compound	symmetry	system	method	remark	volume [Å3/atom]	measured
Al5 As4 In2 P3	R3m, no. 160	-	r2SCAN+D3(BJ)	-	23.0	-
NbAu5	Cmmm	-1.6% uniaxial strain along [001]	MACE-MPA-0 (machine-learned potential)	doubtful: it relaxed to a cell whose proportions differ from the given one's by over 8%	18.1	-
intermetallic Co2Cu2Al	I4/mmm, no. 139	-	EAM (force field)	-	12.4	-
C16 Zr2Ni	-	-	LDA	-	17.2	volume = 18.47 Å³/atom (diffraction)
NaC2O2	C2/m	-	OFR2	-	12.6	-
SrAu2CuGe	Imm2	-	r²SCAN	-	20.9	-
ordered Ge0.375Si0.625	R3m, no. 160	-	PBEsol	-	21.0	-
SnSi3	P-4m2	-3% uniaxial strain along [100]	PET-MAD-S 1.6 (machine-learned potential)	-	23.1	-
LuWO4 (lutetium tungsten oxide)	Cmmm, no. 65	-	r²SCAN	-	12.5	-
wurtzite gallium phosphide	P6_3mc, no. 186	+0.5% biaxial strain in the (11-20) plane	PET-OMAD-S (machine-learned potential)	-	20.3	unstrained GaP (F-43m): volume = 20.24 Å³/atom (diffraction)
Ge2 N4 Si1	Fd-3m, no. 227	+3% biaxial strain in the (111) plane	PBEsol	-	9.9	-
RbLi2As (rubidium lithium arsenide)	Fm-3m, no. 225	-	PBEsol	-	21.1	-
intermetallic TiIrCdAl	F-43m, no. 216	-	vdW-DF-cx	-	15.6	-
C1 Cl1 O2 Sn1	C2/m, no. 12	-	SevenNet-0 (machine-learned potential)	-	19.5	-
GaAlN2	Pmc21	-1% biaxial strain in the (001) plane	r²SCAN	-	10.7	-
intermetallic Y2RuCoZn	Imm2, no. 44	-	PET-OMat-S (machine-learned potential)	-	19.3	-